DFT results

Br10 Cu3 Rb4 [I4/mmm] by r2SCAN+rVV10 → volume 28 Å³ per atom
Ga4 Ir3 La2 Pt1 [P-4m2] by DFT (r2SCAN) → volume 19 Å³ per atom
Ca1 Cl6 K1 V1 [P-31c] by r2SCAN+U+rVV10 → volume 28 Å³ per atom
Hf1 Ni4 Pt1 [F-43m] by DFT (r2SCAN) → volume 13 Å³ per atom
C₁₇H₁₁AuClN₅Pt [Cmc2₁] by r2SCAN+rVV10 → volume 11 Å³ per atom
strontium phosphate [P2₁/c] by DFT (r2SCAN) → volume 18 Å³ per atom; vs lab value: Sr3(PO4)2 (R-3m): volume 12.76 Å³/atom (diffraction)
Np1 S4 Sc1 Tl2 [P2/m] by r2SCAN+rVV10 → volume 25 Å³ per atom
Ba1 La1 O6 Sr1 W1 [P222] by r2SCAN+U → volume 16 Å³ per atom
Mo6FeRh3N2 [P21] by DFT (r2SCAN) → volume 13 Å³ per atom
Al1 Mg1 Pd4 Sc2 [R-3m] by DFT (r2SCAN) → volume 16 Å³ per atom
magnesium metavanadate [Amm2] by DFT (r2SCAN) → volume 15 Å³ per atom; vs lab value: MgV2O6 (C2/m): volume 11.28 Å³/atom (diffraction)
C₁₁H₉F₃RuS [P-1] by r2SCAN+rVV10 → volume 11 Å³ per atom
Mg2 S8 Ti3 Y1 [R-3m] by DFT (r2SCAN) → volume 21 Å³ per atom
Bi2 In5 [C2/m] by r2SCAN+rVV10 → volume 28 Å³ per atom
Cu1 Ti4 Zn3 [P4/mmm] by DFT (r2SCAN) → volume 15 Å³ per atom
Al(HPO₄)(H₂PO₄)·4H₂O [P2₁] by r2SCAN+rVV10 → volume 8 Å³ per atom